According to r2SCAN, SiO2 (I4/mmm, #139) (+1% (001) biaxial strain) has a volume of 18 Å³/atom. As measured, unstrained SiO2 (P3121) has a volume of 12.58 Å³/atom (diffraction).

According to vdW-DF-cx, Zn4SnGeSi2N8 (P1, #1) has an orientationally averaged effective hole mass (harmonic average) of 0.628 m_e.